{"compound": "Sc2GaAlN4", "space_group": "P3m1", "system": "(11-20) surface, 6.6 Å film", "method": "GGA-PBE", "ionization potential [eV]": 4.31}
{"compound": "Hg3ZnSe2TeS", "space_group": "#6", "method": "DFT-LDA", "calculated band gap [eV]": 0.00}
{"compound": "TiVC2", "space_group": "#123", "system": "(110) facet, 8.4 Å thin film", "method": "GGA-PBEsol", "work function [eV]": 4.17}
{"compound": "NiAs-type chromium antimonide", "system": "(11-20) facet, 6.0 Å thin film", "method": "GGA-PBE", "mean distance to the nearest neighbour [Å]": 2.698, "distance between the film's outermost nuclei [Å]": 4.009, "shortest distance between two atoms [Å]": 2.692}
{"compound": "Ti2CrN3", "space_group": "#164", "system": "(10-10) facet, 5.1 Å thin film", "method": "GGA-PBEsol", "work function [eV]": 3.67}
{"compound": "Sn3GeHfSiN8", "space_group": "#6", "method": "PET-OMat-S (machine-learned potential)", "volume [Å³ per atom]": 15.1}
{"compound": "Al4AsP3", "space_group": "P-43m", "method": "GGA-PBEsol", "Vickers hardness (empirical estimate) [GPa]": 6.694, "longitudinal speed of sound in a polycrystal [km/s]": 7.229, "transverse speed of sound in a polycrystal [km/s]": 4.034, "elastic Debye temperature [K]": 484.6}
{"compound": "C11b Cr2Al", "space_group": "I4/mmm", "method": "PET-OMat-S (machine-learned potential)", "volume [Å³ per atom]": 12.9}
{"compound": "spinel cadmium indate", "space_group": "#227", "system": "point defect H_{i}^0, 28-atom supercell", "method": "GGA-PBEsol", "calculated widest gap near the Fermi level [eV]": 0.775, "calculated gap between filled and empty levels [eV]": 0.000}
{"compound": "α-HGaO2", "space_group": "#62", "system": "(010) facet, 7.4 Å thin film", "method": "GGA-PBEsol", "ionization potential [eV]": 6.71}
{"compound": "alpha-SnSe", "space_group": "Pnma", "system": "sheet, 1 layer", "method": "rev-vdW-DF2", "electron affinity [eV]": 3.54, "experiment": "SnSe (orthorhombic (GeS-type, Pnma)): electron affinity 4.03 eV ((100) face, photoemission plus optical absorption)"}
{"compound": "rhombohedral Al4C3", "space_group": "R-3m", "method": "PBE+D3(BJ)", "remark": "doubtful: it includes the strain energy of another functional's geometry", "formation energy [eV per atom]": -0.12, "experiment": "formation enthalpy -0.30915 eV/atom (298 K)"}
{"compound": "lanthanum zirconate", "space_group": "#227", "method": "r²SCAN", "remark": "doubtful", "hole mass (harmonic mean over directions) [m_e]": 0.827}
{"compound": "GeIn2Te4", "system": "point defect Ge_{In}^0 in a sheet, 28-atom supercell", "method": "GGA-PBEsol", "remark": "doubtful", "work function [eV]": 5.20}
{"compound": "LaPd2Ge2", "space_group": "#139", "system": "point defect V_{Pd}^0, vs. pure elements, 25 atoms/cell", "method": "r²SCAN", "formation energy [eV]": 1.45}
{"compound": "SiO2", "space_group": "P6422", "method": "GGA-PBEsol", "lattice constant a [Å]": 5.107, "lattice constant c [Å]": 5.588, "density [g/cm³]": 2.372, "mean distance to the nearest neighbour [Å]": 1.625, "mean distance from Si to its 4 nearest neighbours [Å]": 1.625, "experiment": "a = 4.997, c = 5.458 Å (β-quartz, high-temperature phase, listed with 575 C), density 2.53 g/cm³ (β-quartz, high-temperature form)"}
{"compound": "manganese phosphide", "space_group": "#62", "system": "(100) facet, 7.7 Å thin film", "method": "GGA-PBEsol", "calculated band gap [eV]": 0.00, "experiment": "bulk MnP (Pnma): band gap 0 eV (a metal, no gap)"}
{"compound": "vanadium carbide", "space_group": "#187", "system": "(11-20) facet, 8.4 Å thin film", "method": "GGA-PBEsol", "surface energy [J/m²]": 2.81, "experiment": "VC (Fm-3m): mean surface energy 1.35 J/m²"}
{"compound": "lithium iron nitride", "space_group": "#15", "system": "point defect V_{Fe}^0, vs. pure elements, 24 atoms/cell", "method": "MACE-MPA-0 (machine-learned potential)", "formation energy [eV]": 0.51}
{"compound": "SnPtS4", "system": "atomically thin sheet", "method": "r²SCAN", "electron affinity [eV]": 4.88}
{"compound": "AlTaO4", "space_group": "C2/m", "system": "(100) surface, 5.8 Å film", "method": "GGA-PBEsol", "ionization potential [eV]": 7.69}
{"compound": "La2WO6", "space_group": "#148", "system": "(11-20) facet, 9.6 Å thin film", "method": "HSE06@PBE", "electron affinity [eV]": 2.20}
{"compound": "InGa3Al2N6", "space_group": "P3m1", "system": "neutral N vacancy (site 4 of 6), 36-atom cell", "method": "GGA-PBE", "calculated widest gap near the Fermi level [eV]": 0.910, "calculated gap between filled and empty levels [eV]": 0.000}
{"compound": "molybdenum sulfide selenide", "space_group": "#6", "method": "DFT-LDA", "volume [Å³ per atom]": 18.4}
{"compound": "IrCuAl2", "space_group": "#123", "system": "(110) facet, 8.4 Å thin film", "method": "GGA-PBEsol", "mean distance to the nearest neighbour [Å]": 2.528, "distance between the film's outermost nuclei [Å]": 6.594, "shortest distance between two atoms [Å]": 2.485}
{"compound": "Al2CS", "space_group": "#156", "method": "MACE-MPA-0+D3(BJ) (machine-learned potential)", "shear modulus (Hill average) [GPa]": 54.70, "Young's modulus (Hill average) [GPa]": 140.7, "elastic constant C11 [GPa]": 240.4, "elastic constant C12 [GPa]": 101.5, "elastic constant C13 [GPa]": 33.35, "elastic constant C33 [GPa]": 190.9}
{"compound": "MnGe", "space_group": "P213", "system": "(001) surface, 4.6 Å film", "method": "DFT-LDA", "mean distance to the nearest neighbour [Å]": 2.354, "distance between the film's outermost nuclei [Å]": 3.122, "shortest distance between two atoms [Å]": 2.297}
{"compound": "Ba3SrCl8", "space_group": "#221", "method": "GGA-PBEsol", "bulk modulus [GPa]": 35}
{"compound": "corundum-type indium oxide", "space_group": "#167", "system": "(10-11) facet, 4.6 Å thin film", "method": "RPBE", "electron affinity [eV]": 4.66, "experiment": "In2O3 (Ia-3): electron affinity 4.3 eV"}
{"compound": "Sr2MgReO6", "space_group": "#225", "method": "r²SCAN", "largest spin moment on one atom [μB]": 0.475}
{"compound": "CoMoGe2", "space_group": "#4", "method": "GGA-PBEsol", "calculated band gap [eV]": 0.00}
{"compound": "Zr2Mo2C3Si", "space_group": "P63mc", "system": "Al substituting for Si, 25% Al", "method": "GGA-PBEsol", "density of states within about 0.4 eV of the Fermi level [states/eV per atom]": 0.356}